crystal, symmetry, system, experiment, theory, remark, result
Sn2GeS3Se3, "P3m1, No. 156", "arsenic dopant on a sulfur site (As_{S}) (site 2 of 3), site fraction 1/12", -, HSE06+D3(BJ), -, theoretical highest occupied to lowest unoccupied eigenvalue gap 0.000 eV
ordered GaTe0.5Se0.5, "P3m1, No. 156", "neutral vacancy on the gallium sublattice (V_{Ga}) (site 6 of 6), calculated in a cell of 36 atoms", "GaTe0.5Se0.5 (alloy, monoclinic, C2/m): band gap 1.8 eV (nanostructure, photoluminescence)", MGGAC, -, theoretical maximum gap around the Fermi energy 0.761 eV; theoretical highest occupied to lowest unoccupied eigenvalue gap 0.000 eV
YPd3Se4, "Pm-3n, No. 223", "neutral vacancy on the palladium sublattice (V_{Pd}), calculated in a cell of 32 atoms", -, GGA-PBEsol, -, theoretical highest occupied to lowest unoccupied eigenvalue gap 0.000 eV
Co13Pt3, P-6m2, "Ga substituting for Pt (site 1 of 2), 1 in 9", -, BEEF-vdW, -, electronic DOS in a window of about ±0.4 eV centered on the Fermi energy 1.005 states/eV per atom; spin polarisation in the vicinity of the Fermi level -65.00 %; total magnetization of the cell 67.14 Bohr magnetons; maximum site-projected spin moment 1.720 Bohr magnetons
Rh4CuAl5, P4/mmm, "(101) surface, 11.6 Å film", -, r²SCAN, -, specific surface energy 2.64 J/m^2
C54 TiSi2, -, "magnesium dopant on a titanium site (Mg_{Ti}), site fraction 1/12", -, HSE, -, substitutional energy 3.33 eV
2H-YCuO2(11-20) surface, "P63/mmc, No. 194", thickness t = 8.8 Å, -, r²SCAN, -, E_vac − E_CBM 1.54 eV
MoMnIrSi(110) surface, "F-43m, No. 216", thickness t = 6.3 Å, -, r²SCAN, doubtful, electronic DOS in a window of about ±0.2 eV centered on the Fermi energy 0.666 states/eV per atom; spin polarisation in the vicinity of the Fermi level 11.28 %; maximum site-projected spin moment 3.747 Bohr magnetons
Mg2SiTe4, I-42m, "neutral Si vacancy, 56-atom cell", -, HSE, -, theoretical maximum gap around the Fermi energy 1.538 eV; theoretical highest occupied to lowest unoccupied eigenvalue gap 1.538 eV
PdV2S2Se4, "C2/m, No. 12", -, -, HSE, -, theoretical band gap Eg 0.00 eV
BaAu2Sn(11-20) surface, "R-3m, No. 166", thickness t = 11.9 Å, -, GGA-PBEsol, -, work function Φ 3.86 eV
BaRh2In5(010) surface, "Immm, No. 71", thickness t = 19.5 Å, -, r2SCAN+SOC, doubtful: it includes the strain energy of another functional's geometry, specific surface energy 0.88 J/m^2
KAuBr3(100) surface, "C2/m, No. 12", thickness t = 21.5 Å, -, vdW-DF3-opt2, -, E_vac − E_CBM 5.12 eV
Ti7BiGa4N4, "P-3m1, No. 164", far configuration, -, OFR2, doubtful: it includes the strain energy of another functional's geometry, energy of the pair relative to the two isolated defects -0.005 eV
LuFe4Ge2(100) surface, "P42/mnm, No. 136", thickness t = 10.5 Å, -, HSE12, -, electronic DOS in a window of about ±0.2 eV centered on the Fermi energy 0.323 states/eV per atom; spin polarisation in the vicinity of the Fermi level -13.16 %; maximum site-projected spin moment 3.254 Bohr magnetons
Zr3CoBi, "P21/m, No. 11", -, -, MACE-MPA-0 (machine-learned potential), -, lowest zone-center optical phonon frequency (negative if imaginary) 52.55 cm-1
YIrSn, "Pnma, No. 62", -, -, DFT-LDA, -, theoretical band gap Eg 0.00 eV
LiTiP2O7, "P21, No. 4", "silicon dopant on a phosphorus site (Si_{P}) (site 2 of 2), site fraction 1/8", -, HSE, -, theoretical maximum gap around the Fermi energy 2.665 eV; theoretical highest occupied to lowest unoccupied eigenvalue gap 0.379 eV; total magnetization of the cell 3 Bohr magnetons; maximum site-projected spin moment 0.764 Bohr magnetons
Ca3MgAg2, P4/mmm, -, -, GGA-PBEsol, -, E_form -0.22 eV atom⁻¹
CeAu4Zn2(100) surface, "I4/mmm, No. 139", thickness t = 10.4 Å, -, GGA-PBEsol, doubtful, electronic DOS in a window of about ±0.2 eV centered on the Fermi energy 1.903 states/eV per atom
BaSr2Ti3O9, "P-3m1, No. 164", "neutral vacancy on the oxygen sublattice (V_{O}) (site 1 of 2), vs. pure elements, 30 atoms/cell", -, MACE-MPA-0+D3(BJ) (machine-learned potential), -, ΔEf 5.29 eV
ordered InTe0.5Se0.5, "P3m1, No. 156", -, -, PBEsol0, -, theoretical maximum gap around the Fermi energy 1.364 eV; theoretical highest occupied to lowest unoccupied eigenvalue gap 1.364 eV
SrCoGa5, "P4/mmm, No. 123", "lanthanum dopant on a strontium site (La_{Sr}), site fraction 1/4", -, PET-OMAD-S (machine-learned potential), -, substitutional energy -1.03 eV
Ti3Fe, "C2/m, No. 12", -, -, r²SCAN, -, electronic DOS in a window of about ±0.4 eV centered on the Fermi energy 0.903 states/eV per atom
Ca5ZnO6(010) surface, "C2/m, No. 12", thickness t = 10.0 Å, -, vdW-DF3-opt2, -, E_vac − E_VBM 3.82 eV
Cu2SnCl6, -, "neutral vacancy on the copper sublattice (V_{Cu}) in a sheet, calculated in a cell of 36 atoms", -, r2SCAN+D3(BJ)-ATM, -, total magnetization of the cell 1 Bohr magnetons; maximum site-projected spin moment 0.229 Bohr magnetons
Li2AuGe, "F-43m, No. 216", "neutral lithium antisite on the gold site (Li_{Au}), vs. pure elements, 32 atoms/cell", -, GGA-PBEsol, -, ΔEf 0.76 eV
Ti6Si2C, "P-62m, No. 189", -, -, revTPSS, -, electronic DOS in a window of about ±0.4 eV centered on the Fermi energy 0.531 states/eV per atom
Fe4Co3Pd(100) surface, "I4/mmm, No. 139", thickness t = 9.6 Å, -, HISS, -, theoretical band gap Eg 0.00 eV
ordered Cd0.5Zn0.5S, "P-4m2, No. 115", "neutral oxygen interstitial (O_{i}), vs. pure elements, 32 atoms/cell", -, MACE-MPA-0 (machine-learned potential), -, ΔEf -0.01 eV
β1-Ni3Si, -, "magnesium dopant on a silicon site (Mg_{Si}), site fraction 1/8", -, GGA-PBEsol, -, a-axis lattice constant 3.476 Å; average distance from the impurity site to the 12 nearest atoms 2.518 Å; lattice volume change on a per-atom basis 1.319 %
Ti3ZnO, "Cmcm, No. 63", "neutral vacancy on the zinc sublattice (V_{Zn}), vs. pure elements, 30 atoms/cell", -, GGA-PBEsol, -, ΔEf 2.27 eV